Computed values

Formula & Symmetry & Case & Theory & Volume [Å³ per atom] & experimental value \\
\hline
Pb5Si2C & No. 156 & - & LAK & 31 & - \\
AlGaS2 & Cm & - & PET-OMat-S+D3(BJ) (machine-learned potential) & 22 & - \\
LiSr2AgO4 & No. 123 & - & HSEsol & 13 & - \\
In5N2PAs2 & No. 8 & - & HISS+SOC & 21 & - \\
MgRh2Ga & No. 225 & - & rMS-RPBEl & 14 & - \\
K2CdThTeS3 & Pm & - & r2SCAN+D4 & 29 & - \\
HgO & P3221 & - & LDA & 15 & HgO (Imm2): volume = 16.13 Å³/atom (diffraction) \\
VIrO4 & No. 65 & - & CHGNet 0.3.0 (machine-learned potential) & 11 & - \\
Ni3Si & No. 139 & - & r2SCAN+rVV10 & 10 & - \\
ZrPdSn & F-43m & +2% biaxial strain in the (111) plane & PBEsol & 21 & unstrained ZrPdSn (F-43m): volume = 21.05 Å³/atom (diffraction) \\
CoInO4 & No. 14 & - & r²SCAN & 11 & - \\
MgZn2Se2Te & Cm & - & PBEsol & 26 & - \\